DFT results

MACE-MPA-0 (machine-learned potential) run on dysprosium aluminate (DyAlO3) (space group R-3c) finished: V/N = 10.3 A^3/atom
TPSS run on Mg6AsP2Br3 (space group R32) finished: V/N = 25.3 A^3/atom
PET-OMat-S+D3(BJ) (machine-learned potential) run on MgZnTe2 (space group Cm) finished: V/N = 30.6 A^3/atom
MACE-MPA-0 (machine-learned potential) run on SiGeC2O8 (space group P1) finished: V/N = 12.9 A^3/atom
GGA-PBEsol run on orthorhombic zirconium ruthenium phosphide finished: V/N = 15.0 A^3/atom
GGA-PBEsol run on GaBAsSb (space group R3m) finished: V/N = 20.4 A^3/atom
MACE-MPA-0 (machine-learned potential) run on BAl2As2Sb (space group Imm2) finished: V/N = 21.7 A^3/atom
CHGNet 0.3.0 (machine-learned potential) run on siderite (iron carbonate) (space group R-3c) finished: V/N = 10.2 A^3/atom [measured: volume = 9.77 Å³/atom (diffraction)]
MACE-MPA-0 (machine-learned potential) run on TaMo (space group Pm-3m) finished: V/N = 16.9 A^3/atom
PET-OMAD-S (machine-learned potential) run on zincblende magnesium selenide finished: V/N = 26.2 A^3/atom
GGA-PBE run on ZnCd4S4Se (space group Cm) finished: V/N = 25.7 A^3/atom
MACE-MPA-0 (machine-learned potential) run on hafnium titanate (HfTiO4) (space group C2/m) finished: V/N = 13.1 A^3/atom
GGA-PBEsol run on B3NP2 (space group Imm2) finished: V/N = 9.5 A^3/atom
GGA-PBEsol run on InGaP2N4O2 (space group P1) finished: V/N = 12.5 A^3/atom
GGA-PBE run on In3AsSb2 (space group Imm2) finished: V/N = 34.1 A^3/atom
GGA-PBE run on GeC2Si7 (space group Cm) finished: V/N = 16.1 A^3/atom